Calculated properties

At the PBEsol level, tetragonal Cu2ZnHfSe4 [I-4] shows an electron effective mass of 0.52 electron masses. At the r²SCAN level, monoclinic Na4Cr3CoO8 [P2/m] shows a magnetic moment of 0.19 μB per atom. At the PBE+D3(BJ) level, hexagonal WMoS4 [P-6m2] (-2% uniaxial strain along [1-100]) shows a volume of 17.1 Å³ per atom. At the PBE level, orthorhombic InAlO3 [Imma] shows a volume of 10.3 Å³ per atom. At the LDA level, orthorhombic In3B5N8 [Pmm2] (at 1 GPa) shows a volume of 10.5 Å³ per atom. At the r²SCAN level, trigonal InGaAlSb3 [P3m1] (remark: doubtful: the gap is so narrow that the bands may be inverted) shows an electron effective mass of 0.03 electron masses. At the LDA level, tetragonal GaAlN2 [P4/mmm] (+0.8% biaxial strain in the (001) plane) shows a calculated smallest direct gap of 2.016 eV. At the WC level, LiAu3 [Pm-3m] shows a mean Fermi velocity of 8.555 10⁵ m/s. At the r²SCAN level, monoclinic Hf4Se5Te3 [Cm] (Cm order with 33% unlike pairs) (remark: doubtful: it includes the strain energy of another functional's geometry) shows a formation energy of -1.31 eV per atom. According to PBE, monoclinic Cd5Zn3Te8 [Cm] has an electron effective mass of 0.06 electron masses. According to PBE, tetragonal Cs2SnGeI6 [P4/m] (-3% uniaxial strain along [001]) (remark: doubtful) has an energy relative to the unstrained cell of 4.332 meV/atom. According to PET-MAD-S 1.6 (machine-learned potential), tetragonal Sc3InN4 [P4/mmm] has a formation energy of -1.64 eV per atom. According to PBEsol, trigonal Hg4S2SeTe [P3m1] (P3m1 order with 20% unlike pairs) has a density of 7.798 g/cm³, a mean distance to the nearest neighbour of 2.608 Å, a lattice constant a of 4.316 Å and a lattice constant c of 28.32 Å. At the PBE level, rhombohedral TaNb4N5 [R-3m] (at 6 GPa) shows a calculated band gap of 0.00 eV. According to RPBE, monoclinic TaNb5As3P3 [Cm] (+3.6% shear strain between [010] and [001]) has a calculated band gap of 0.00 eV. Experiment gives unstrained CsCl (Pm-3m) a band gap of 8.3 eV. At the GW (G0W0@PBE) level, CsCl [Fm-3m] (on the lattice of RbCl) shows a calculated band gap of 7.68 eV. According to r²SCAN, orthorhombic Al4HfTiO10 [Amm2] (+2.4% biaxial strain in the (001) plane, other dimensions held) (remark: doubtful) has an electron effective mass of 3.84 electron masses. According to PET-OMat-S (machine-learned potential), hexagonal CaMgGeSe3 [P-6] has an elastic constant C44 of 11.87 GPa, a Poisson's ratio (Hill average) of 0.334, a longitudinal speed of sound in a polycrystal of 3.945 km/s, a transverse speed of sound in a polycrystal of 1.969 km/s and an elastic Debye temperature of 221.2 K. At the r²SCAN level, TaW3Mo2 [Cm] (-1% uniaxial strain along [010]) shows a volume of 16.1 Å³ per atom. As measured, unstrained NaCl (Fm-3m) has an optical gap of 7.9 eV (lowest absorption peak). According to GLLB-SC, rock-salt NaCl (-3% uniaxial strain along [111]) has a calculated smallest direct gap of 9.390 eV. At the PBEsol level, monoclinic WMoO6 [P2_1] (+1% biaxial strain in the (001) plane) shows an energy relative to the unstrained cell of 0.669 meV/atom and a mean in-plane stress, positive in tension of 1.348 GPa. At the PBEsol level, Ba2TiSnO6 [P4/mmm] (+1.5% uniaxial strain along [100]) shows a volume of 13.5 Å³ per atom. According to r²SCAN, Co8SiGe3 [Imm2] (at 16 GPa) has a density of states within about 0.4 eV of the Fermi level of 0.872 states/eV per atom. At the LDA level, trigonal W4S7Se [P3m1] (at 0.5 GPa) shows a calculated smallest direct gap of 1.400 eV. According to PBE, rhombohedral Zr3PtS8 [R-3m] (-3% biaxial strain in the (11-20) plane, other dimensions held) has a mean distance to the nearest neighbour of 2.484 Å, a shortest distance from Zr to its first shell of neighbours of 2.537 Å and a longest distance from Zr to its first shell of neighbours of 2.572 Å. According to rigid-ion Morse (force field), rhombohedral Mg3Zn2O5 [R-3m] has a bulk modulus of 177 GPa. According to GFN1-xTB (tight binding), orthorhombic HfZrTi2Se8 [C222] (-2.25% biaxial strain in the (010) plane, other dimensions held) has an energy relative to the unstrained cell of 15.73 meV/atom and a mean in-plane stress, positive in tension of -5.034 GPa. According to PBEsol, monoclinic FeCo2Pd [P2/m] has a volume of 11.9 Å³ per atom. Experimentally, unstrained ScCuO2 (phase not stated) has an optical gap of 3.3 eV. According to PBEsol, hexagonal delafossite ScCuO2 (-1.6% biaxial strain in the (0001) plane) has a calculated band gap of 2.29 eV. At the MACE-MPA-0 (machine-learned potential) level, tetragonal CuCo2Ni [P4/mmm] shows a bulk modulus of 189 GPa. According to PBEsol, AlSb [Cmcm] (+1.5% uniaxial strain along [010]) has a density of states within about 0.2 eV of the Fermi level of 0.353 states/eV per atom, an energy relative to the unstrained cell of 0.808 meV/atom and a uniaxial stress, positive in tension of 0.806 GPa. According to PBEsol, orthorhombic Pb3VN3 [Cmcm] has a formation energy of 0.18 eV per atom.